First-principles data

Within r2SCAN meta-GGA, ScPtAg2 (space group P4/mmm) (at 10 GPa) is found to have a lattice constant a of 3.853 Å, a lattice constant c of 4.381 Å, a density of 11.63 g/cm³, a mean distance to the nearest neighbour of 2.725 Å and a mean distance from the Ag site to its 12 nearest neighbours of 2.853 Å.
Within r2SCAN meta-GGA, titanium arsenide (space group #194) (at p = 7.5 GPa) is found to have a lattice constant a of 3.571 Å, a lattice constant c of 11.86 Å, a density of 6.224 g/cm³, a mean distance to the nearest neighbour of 2.515 Å, a shortest distance from Ti to its first shell of neighbours of 2.489 Å and a longest distance from Ti to its first shell of neighbours of 2.593 Å. Measurements on TiAs (P63/mmc) at ambient pressure find a = 3.64, c = 12.06 Å (powder).
Ag2InGaTe4 (space group I-4) was studied in HSE06 hybrid DFT, where its lattice constant a equals 6.454 Å, its lattice constant c equals 12.50 Å, its density equals 5.811 g/cm³, its mean distance to the nearest neighbour equals 2.706 Å, its shortest distance from Ga to its first shell of neighbours equals 2.644 Å and its longest distance from Ga to its first shell of neighbours equals 2.644 Å.
β-tin was studied in r2SCAN meta-GGA, where its lattice constant a equals 5.875 Å, its lattice constant c equals 3.195 Å, its density equals 7.151 g/cm³, its mean distance to the nearest neighbour equals 3.044 Å, its shortest distance from Sn to its first shell of neighbours equals 3.044 Å and its longest distance from Sn to its first shell of neighbours equals 3.195 Å. Experimentally, Sn (I41/amd) has a = 5.832, c = 3.181 Å (white tin, tetragonal) and a density of 7.28 g/cm³ (white tin, 293 K).
tetragonal CuO2Sr (biaxial ε_∥ = -1.6%, (001) plane) was studied in r2SCAN meta-GGA, where its lattice constant a equals 3.843 Å, its lattice constant c equals 3.480 Å, its density equals 5.918 g/cm³, its mean distance to the nearest neighbour equals 2.089 Å, its shortest distance from Sr to its first shell of neighbours equals 2.592 Å and its longest distance from Sr to its first shell of neighbours equals 2.592 Å. In the lab, unstrained CuO2Sr (Cmcm) shows a density of 5.32 g/cm³ (single crystal, X-ray density). In the lab, unstrained CuO2Sr (P4/mmm) shows a = 3.926, c = 3.432 Å (powder).
CsC (cesium carbide) (space group #189) was studied in r2SCAN meta-GGA, where its lattice constant a equals 8.609 Å, its lattice constant c equals 5.968 Å, its density equals 3.769 g/cm³ and its mean distance to the nearest neighbour equals 2.323 Å. When it is measured, a = 8.637 Å.
GaS (space group R-3m) was studied in r2SCAN+rVV10, where its lattice constant a equals 3.589 Å, its lattice constant c equals 23.23 Å, its density equals 3.915 g/cm³ and its mean distance to the nearest neighbour equals 2.331 Å. In experiments on GaS (R-3m), a = 3.605, c = 23.45 Å (3-layer polytype, powder X-ray diffraction). In experiments on GaS (hexagonal (lamellar), P63/mmc), the density is 3.86 g/cm³.
Cd3SSe2TeZn (space group #8) (under uniaxial strain of +1% in the [010] direction) was studied in HSE06 hybrid DFT, where its lattice constant a equals 14.25 Å, its lattice constant b equals 4.312 Å, its lattice constant c equals 7.424 Å, its density equals 5.337 g/cm³, its mean distance to the nearest neighbour equals 2.557 Å and its shortest distance from Te to its first shell of neighbours equals 2.665 Å.
Nb5Pd intermetallic (space group #65) (biaxial ε_∥ = +1%, (010) plane) was studied in r2SCAN meta-GGA, where its lattice constant a equals 4.706 Å, its lattice constant b equals 13.38 Å, its lattice constant c equals 3.354 Å, its density equals 8.983 g/cm³, its mean distance to the nearest neighbour equals 2.780 Å and its shortest distance from Nb to its first shell of neighbours equals 2.754 Å.
Within HSE06 hybrid DFT, Ac2YTl3Te6 (actinium yttrium thallium telluride) (space group #12) is found to have a lattice constant a of 8.128 Å, a lattice constant b of 14.06 Å, a lattice constant c of 8.585 Å, a density of 6.857 g/cm³, a mean distance to the nearest neighbour of 3.248 Å and a β of the conventional cell of 108.4 °.
ordered Sn0.25Si0.25Ge0.5 (space group #26) was studied in DFT (PBEsol), where its lattice constant a equals 4.085 Å, its lattice constant b equals 7.115 Å, its lattice constant c equals 6.763 Å, its density equals 4.934 g/cm³ and its mean distance to the nearest neighbour equals 2.457 Å.
Sr2Bi2O7 (strontium bismuth oxide) (space group #74) (biaxial ε_∥ = +1%, (010) plane) was studied in HSE06 hybrid DFT, where its lattice constant a equals 7.852 Å, its lattice constant b equals 10.69 Å, its lattice constant c equals 7.950 Å, its density equals 7.021 g/cm³, its mean distance to the nearest neighbour equals 2.146 Å and its shortest distance from Sr to its first shell of neighbours equals 2.419 Å.